Sr2CeNb2N6 (I4/mmm); r²SCAN; bulk modulus 149 GPa
Gd₂Ni₃ (Cmce); r²SCAN; bulk modulus 101 GPa
Sc₄Ge₂C (I4/mmm); GGA-PBEsol; bulk modulus 97 GPa
Li8NbO6 (P-1); r²SCAN; bulk modulus 105 GPa
Ca₅ZnO₆ (C2); r2SCAN+rVV10; bulk modulus 119 GPa
Ba2Cu2Cd2S5 (C2/m); r2SCAN+rVV10; bulk modulus 53 GPa
Hg₃Cd₈MnTe₁₂ (P1); r2SCAN+rVV10; bulk modulus 43 GPa
AuSb₃ (R3̄m); r2SCAN+rVV10; bulk modulus 80 GPa
PuSi (Pnma); r²SCAN; bulk modulus 79 GPa
Tb₂NiBi₄ (P4̄m2); r2SCAN+rVV10; bulk modulus 70 GPa
CoNi₇Si₈ (Pm); r²SCAN; bulk modulus 186 GPa
ThTe (Pm-3m); r2SCAN+rVV10; bulk modulus 91 GPa [observed: bulk modulus = 102 GPa (high-pressure X-ray diffraction)]
dicopper tin trisulfide (Cc); r2SCAN+rVV10; bulk modulus 78 GPa
Sc₄Si₂N (I4/mmm); r²SCAN; bulk modulus 108 GPa
Gd2PdAl3 (P21/m); r²SCAN; bulk modulus 85 GPa
Sc3MnC4 (Immm); r²SCAN; bulk modulus 167 GPa
Ta₆Mo (C2/m); r2SCAN+rVV10; bulk modulus 214 GPa
Ca₃Au₂In₃ (P6̄2m); r²SCAN; bulk modulus 50 GPa
SnSb₃ (R3̄m); r²SCAN; bulk modulus 32 GPa
tetratin triphosphide (R3̄m); GGA-PBEsol; bulk modulus 60 GPa
SrZnBi₂ (I4/mmm); r2SCAN+rVV10; bulk modulus 39 GPa
Pt₄Zn₃Ga (I4/mmm); r²SCAN; bulk modulus 199 GPa
MnSnI₄ (C2/m); r2SCAN+rVV10; bulk modulus 17 GPa
MgHgSeS (R3m); r²SCAN; bulk modulus 53 GPa
YIn₂Pb (P4/mmm); r²SCAN; bulk modulus 58 GPa
Ni₇GeO₁₆ (P3̄m1); r2SCAN+U+rVV10; bulk modulus 85 GPa
Mg₄Rh₃Ag (R3̄m); r2SCAN+rVV10; bulk modulus 117 GPa
KAgMg₂F₆ (P4/mmm); r²SCAN; bulk modulus 85 GPa
PdAl₃ (P2₁/m); r²SCAN; bulk modulus 112 GPa
dicobalt germanide (Pnma); r²SCAN; bulk modulus 201 GPa
CaFeSi (P4/nmm); r²SCAN; bulk modulus 63 GPa
Zr₅AlSb₃ (P6₃/mcm); r²SCAN; bulk modulus 118 GPa